First-principles data

Crystal & Space group & Case & Method & Remark & Result & experiment \\
\hline
Pt$_3$BaSi & P4mm & - & DFT (r2SCAN) & - & magnetic moment 0.00 μB/atom & - \\
Mg$_2$BaF$_6$ & P4/mmm & - & Boltzmann equation in r2SCAN & - & share of the lattice thermal conductivity that is tunnelling between modes at 300 K by the Boltzmann equation in r2SCAN 12.00 %; ratio of the best direction's lattice thermal conductivity to the worst's at 300 K by the Boltzmann equation in r2SCAN 2.03; lattice thermal conductivity in its worst direction at 300 K by the Boltzmann equation in r2SCAN 2.23 W/(m K); mean width of the phonons, as a share of their frequency, at 300 K by the Boltzmann equation in r2SCAN 5.40 %; mean lattice thermal conductivity in r2SCAN at 300 K 3.76 W/(m K) & - \\
(110) B2 AlIr surface & - & - & DFT (r2SCAN) & - & surface energy 1.97 J/m2 & - \\
Au$_2$BaSiSe$_4$ & C222$_1$ & - & DFT (r2SCAN) & - & electronic permittivity by r2SCAN 7.03 & - \\
Cr3Si-type HgZr$_3$ & - & - & DFT (r2SCAN) & - & volume 21.8 Å³/atom & volume 21.48 Å³/atom (diffraction) \\
Si2Se & Cmcm & - & B3LYP & - & static dielectric constant 5.3 & - \\
Rh$_3$LaSb$_2$ & C2/m & - & r2SCAN, harmonic & - & top of the phonon spectrum by r2SCAN 255 cm⁻¹; lowest phonon among the waves that double the cell (negative if imaginary) by r2SCAN 35 cm⁻¹; ratio of the lowest phonon gap's upper edge to its lower (1 if there is no gap) by r2SCAN 1.03; root-mean-square displacement of Sb along one axis at 0 K by r2SCAN 0.0333 Å; mean frequency of Sb's vibrations by r2SCAN 155 cm⁻¹; mean force constant of Sb by r2SCAN 197 N/m & - \\
Nd$_6$C$_3$F$_2$ & C2/m & - & hybrid DFT (HSE06) & 4f levels left out & computed band gap 0.00 eV & - \\
Nb$_4$SnBa$_6$O$_{18}$ & R-3m & - & DD-r2SCANH with spin-orbit coupling & - & computed band gap 5.59 eV & - \\
matlockite-type neodymium oxychloride & - & temperature: 300, mass of: O, mass: 22.0 & Boltzmann equation in r2SCAN, with O's mass set to 22 & - & mean lattice thermal conductivity at 300 K by the Boltzmann equation in r2SCAN, with one element's mass changed 5.47 W/(m K); lattice thermal conductivity in its best direction at 300 K by the Boltzmann equation in r2SCAN, with one element's mass changed 7.18 W/(m K); lattice thermal conductivity in its worst direction at 300 K by the Boltzmann equation in r2SCAN, with one element's mass changed 2.04 W/(m K); ratio of the best direction's lattice thermal conductivity to the worst's at 300 K by the Boltzmann equation in r2SCAN, with one element's mass changed 3.52; mean lattice thermal conductivity with one isotope of each element at 300 K by the Boltzmann equation in r2SCAN, with one element's mass changed 5.53 W/(m K); mean width of the phonons, as a share of their frequency, at 300 K by the Boltzmann equation in r2SCAN, with one element's mass changed 2.13 % & - \\
Bi$_3$Se$_4$ & R-3m & - & r2SCAN+rVV10, harmonic & - & lowest phonon among the waves that double the cell (negative if imaginary) by r2SCAN 16 cm⁻¹; highest phonon at Γ without the LO shift by r2SCAN 159 cm⁻¹; lowest optical phonon at Γ (negative if imaginary) by r2SCAN 32 cm⁻¹; mean phonon frequency by r2SCAN 91 cm⁻¹; zero-point energy by r2SCAN 16.9 meV per atom; ratio of the lowest phonon gap's upper edge to its lower (1 if there is no gap) by r2SCAN 1 & - \\
La4Mg3Co2 & P2/m & - & DFT (r2SCAN) & the magnetic order is undecided & largest atomic moment 1.31 μB; magnetisation 0.00 T; size of the spin polarisation at Fermi level 0.00 %; lead of parallel spins over the best other order -4 meV per magnetic atom & - \\